Calculated properties

Experiment gives NiSi (Pnma) a volume of 12.09 Å³/atom (diffraction). Within PBE, nickel monosilicide (#194) (wurtzite input cell) is found to have a volume per atom of 15.5 Å^3/atom. Within LDA, Sn<sub>2</sub>AlTaO<sub>6</sub> (#123) is found to have a volume per atom of 11.7 Å^3/atom. Within PBEsol, MgCuZn<sub>2</sub> (#225) is found to have a volume per atom of 14.2 Å^3/atom. In experiments on ZnS (P63mc), the volume is 19.81 Å³/atom (diffraction). 2H-zinc monosulfide was studied in PBEsol, where its volume per atom equals 19.3 Å^3/atom. Within PBE, CoPtNi2Al4 (I4/mmm) (-0.5% biaxial strain in the (001) plane) is found to have a volume per atom of 12.7 Å^3/atom. Within r2SCAN, TiVZn<sub>6</sub> (#123) is found to have a volume per atom of 14.0 Å^3/atom. In experiments on Cd (P63/mmc), the volume is 21.59 Å³/atom (diffraction). face-centered cubic elemental cadmium was studied in PET-OMat-S (machine-learned potential), where its volume per atom equals 22.7 Å^3/atom. Within r2SCAN, ordered Hf<sub>0.5</sub>Zr<sub>0.25</sub>Ti<sub>0.25</sub>O<sub>2</sub> (#21) is found to have a volume per atom of 13.4 Å^3/atom. V<sub>6</sub>CN<sub>5</sub> (#10) (+2% biaxial strain parallel to (001)) was studied in PET-MAD-S 1.6 (machine-learned potential), where its volume per atom equals 8.8 Å^3/atom. Within r2SCAN, Co2Ni3Si10 (Immm) (+3% uniaxial strain along [100]) is found to have a volume per atom of 12.8 Å^3/atom. In experiments on LaFeO3 (Pnma), the volume is 12.10 Å³/atom (50 K, diffraction). lanthanum iron oxide (#167) (initial symmetry R3c) was studied in MACE-MPA-0 (machine-learned potential), where its volume per atom equals 12.6 Å^3/atom. ErHf2Zr (Pmm2) was studied in SevenNet-0 (machine-learned potential), where its volume per atom equals 24.3 Å^3/atom. When unstrained BN (F-43m) is measured, the volume is 5.91 Å³/atom (diffraction). c-boron nitride (ε_[110] = -1.2%, uniaxial) was studied in PBE, where its volume per atom equals 5.9 Å^3/atom. In the lab, MnS (F-43m) shows a volume of 21.95 Å³/atom (diffraction). MnS (P63/mmc) was studied in PBE, where its volume per atom equals 16.1 Å^3/atom. Within PET-OMat-S (machine-learned potential), ordered Sr<sub>0.5</sub>Ca<sub>0.5</sub>CuSb (#164) (ε_[0001] = -2%, uniaxial) is found to have a volume per atom of 24.6 Å^3/atom. PbSi<sub>4</sub>C<sub>5</sub> (#160) (ε_[0001] = +1%, uniaxial) was studied in PET-OMat-S (machine-learned potential), where its volume per atom equals 12.0 Å^3/atom. PbSn4Se5 (I4/mmm) was studied in PET-MAD-S 1.6 (machine-learned potential), where its volume per atom equals 27.9 Å^3/atom. In experiments on ZnTe (P63mc), the volume is 27.59 Å³/atom (diffraction). hexagonal zinc telluride (#186) was studied in AM05, where its volume per atom equals 28.2 Å^3/atom. In experiments on SrPb3 (P4/mmm), the volume is 30.84 Å³/atom (diffraction). Within PBEsol, SrPb<sub>3</sub> (#221) is found to have a volume per atom of 30.2 Å^3/atom. NaCuF<sub>2</sub> (#123) was studied in LDA, where its volume per atom equals 11.0 Å^3/atom. Within PET-OMAD-S (machine-learned potential), hexagonal Ti<sub>3</sub>Sn (under 12 GPa pressure) is found to have a volume per atom of 15.9 Å^3/atom. MoRu2Al (Fm-3m) was studied in r2SCAN, where its volume per atom equals 14.1 Å^3/atom. Within PBEsol, In<sub>2</sub>CrO<sub>6</sub> (#162) (ε_[0001] = -3%, uniaxial) is found to have a volume per atom of 11.0 Å^3/atom. Within LDA, CdZnSnO<sub>4</sub> (#74) (ε_[100] = -3%, uniaxial) is found to have a volume per atom of 12.3 Å^3/atom. Within SevenNet-0 (machine-learned potential), Sr2AlTaO6 (P4/mmm) is found to have a volume per atom of 12.4 Å^3/atom. When SrRuO3 (Pnma) is measured, the volume is 12.08 Å³/atom (diffraction). SrRuO3 (Imma) was studied in PBE, where its volume per atom equals 12.4 Å^3/atom. Within GFN1-xTB (tight binding), ordered Si<sub>0.5</sub>Ge<sub>0.2</sub>Sn<sub>0.3</sub> (#160) (-4.5% biaxial strain parallel to (0001)) is found to have a volume per atom of 24.3 Å^3/atom. AlB7N8 (Fmm2) (at 0.5 GPa) was studied in PET-OMAD-S+D3(BJ) (machine-learned potential), where its volume per atom equals 9.0 Å^3/atom. L12 Ni<sub>3</sub>Pt (#221) was studied in PET-OMat-S (machine-learned potential), where its volume per atom equals 12.1 Å^3/atom. Ta2VMoP4 (Pm) (-1% uniaxial strain along [010]) was studied in PET-OMAD-S (machine-learned potential), where its volume per atom equals 14.7 Å^3/atom. Within PBEsol, RuCo<sub>3</sub>Cu<sub>2</sub> (#47) is found to have a volume per atom of 11.3 Å^3/atom. As measured, InRh (Pm-3m) has a volume of 16.32 Å³/atom (diffraction). CsCl-type InRh (Pm-3m) was studied in r2SCAN, where its volume per atom equals 16.5 Å^3/atom.